Calculated properties

1. corundum-type In2O3 (0001) surface in R-3c, rhombohedral, 7.4 Å slab: HSE06@PBE ionization potential 7.79 eV [measured: In2O3 (Ia-3): ionisation energy = 8.15 eV]
2. rocksalt SrO (110) surface, 7.2 Å slab: r²SCAN calculated band gap 2.32 eV [measured: bulk SrO (Fm-3m): band gap = 5.7 eV]
3. ordered Sc0.5In0.5N (010) surface in C2/m, monoclinic, 6.4 Å slab: LDA electron affinity 4.34 eV
4. MgIn2Sn in Cmmm, orthorhombic: GGA-PBE volume 25.8 Å³/atom
5. Sn4S5Se2Te in Cm, monoclinic, P dopant on a Se site, sublattice concentration 1/4: AM05 (remark: doubtful: it includes the strain energy of another functional's geometry) substitution energy 1.65 eV
6. ordered GaAs0.25Sb0.75 (010) surface in Cm, monoclinic, 8.5 Å slab: HSE06+D3(BJ) electron affinity 3.72 eV
7. GaAlB2N4 (11-20) surface in P3m1, trigonal, 7.2 Å slab: LDA ionization potential 5.35 eV
8. Si2CGe (10-10) surface in P6_3mc, hexagonal, 11.8 Å slab: GGA-PBEsol surface energy 0.40 J/m2
9. In8TeSeS6 in Cm, monoclinic, neutral Se-on-S antisite defect (site 4 of 4), calculated in a cell of 32 atoms: HSE06@PBE calculated widest gap near the Fermi level 1.751 eV, calculated gap between filled and empty levels 1.751 eV
10. ScAl3N4 in Pm-3m, neutral Al-on-Sc antisite, 32-atom cell, from the pure elements: PET-OMat-S (machine-learned potential) formation energy -0.04 eV
11. ordered InSb0.75As0.25 in P-43m, cubic: GGA-PBE density 5.371 g/cm³, mean distance to the nearest neighbour 2.779 Å, lattice constant a 6.527 Å, mean distance from Sb to its 4 nearest neighbours 2.860 Å
12. CaBeZnGe2 (100) surface in P4/nmm, tetragonal, 8.1 Å slab: LDA mean distance to the nearest neighbour 2.468 Å, distance between the film's outermost nuclei 6.341 Å, shortest distance between two atoms 2.238 Å
13. D03 Fe3Si (110) surface, 5.9 Å slab: r²SCAN (remark: doubtful: it includes the strain energy of another functional's geometry) surface energy 2.16 J/m2
14. BeZnSe2 (11-20) surface in P3m1, trigonal, 3.9 Å slab: GGA-PBE electron affinity 2.94 eV
15. ordered Ge0.5Si0.5O2 (001) surface in P2_1, monoclinic, 14.1 Å slab: PBE+D3(BJ) (remark: doubtful: it includes the strain energy of another functional's geometry) surface energy 1.59 J/m2
16. GeSi2N4 in I-42d, tetragonal, Se dopant on a N site, sublattice concentration 1/16: GGA-PBE lattice constant a 6.688 Å, lattice constant c 6.899 Å, mean distance from the doped site to its 3 nearest neighbours 2.307 Å, change in volume per atom 6.360 %
17. TiSi2-type TiGe2 (001) surface, 8.7 Å slab: GGA-PBEsol surface energy 1.78 J/m2
18. In3GaPAs3 in Pmm2, orthorhombic, neutral Ga-on-In antisite defect (next to 3 As and 1 P), 32-atom supercell, referenced to the pure elements: PET-OMat-S (machine-learned potential) formation energy -0.17 eV
19. Mg3ZnSn2Si2O12 in R3, rhombohedral: rigid-ion Morse (force field) bulk modulus 158 GPa
20. TiMoS4 in P-6m2, hexagonal, neutral native S interstitial, 24-atom supercell, referenced to the pure elements: r²SCAN+D3(BJ) formation energy 1.88 eV
21. Cr2Te3 in R-3, neutral Cr vacancy (8-fold site), 30-atom cell: LDA (remark: doubtful: the result may have an error that comes from the set-up or the analysis) net spin moment of the cell 2.732 μB
22. In2ScSbSe3Te3 in Imm2, orthorhombic: PET-OMat-S (machine-learned potential) highest zone-centre vibration of the computed cell 233.9 cm⁻¹
23. 1T-HfS2 in P-3m1, sheet, 3 layers: HSE06@PBE calculated smallest direct gap 2.942 eV
24. ordered Ge0.25Si0.75O2 in P2/m, monoclinic, Al dopant on a Si site (site 1 of 2), sublattice concentration 1/12: PET-OMat-S (machine-learned potential) substitution energy 0.40 eV
25. GeCrTe3 in R-3, rhombohedral: LDA volume 26.6 Å³/atom [measured: volume = 27.36 Å³/atom (270 K, diffraction)]
26. CdPTe3 in C2/m, monoclinic: PBE+D3(BJ) lattice constant a 6.982 Å, lattice constant b 12.10 Å, lattice constant c 7.435 Å, density 5.838 g/cm³, mean distance to the nearest neighbour 2.529 Å, β of the conventional cell 107.6 °
27. Ba2Mn2Bi2O in P6_3/mmc, hexagonal: GGA-PBEsol (remark: not the ground state) lattice constant a 4.734 Å, lattice constant c 19.86 Å [measured: a = 4.803, c = 20.097 Å]
28. ordered In0.4Ga0.6As in P1, triclinic: GGA-PBEsol lattice constant a 4.122 Å, lattice constant b 4.125 Å, lattice constant c 17.07 Å
29. PbSnSSe (11-20) surface in R3m, rhombohedral, 8.4 Å slab: GGA-PBEsol surface energy 0.30 J/m2
30. MnGa2O4 in Fd-3m, neutral Mn vacancy, 28-atom cell: GGA-PBE (remark: doubtful: the moment doesn't fit the electron count, so bands are partly filled on this k-mesh) net spin moment of the cell 5.995 μB, largest spin moment on one atom 4.231 μB
31. ZrTiGe2Si2 in P2, monoclinic, Hf dopant on a Ti site (10-fold site), 25% Hf substitution: GGA-PBE density of states within about 0.4 eV of the Fermi level 0.352 states/eV per atom
32. Sb2Te3 in R-3m, sheet, 3 layers: LDA ionization potential 4.88 eV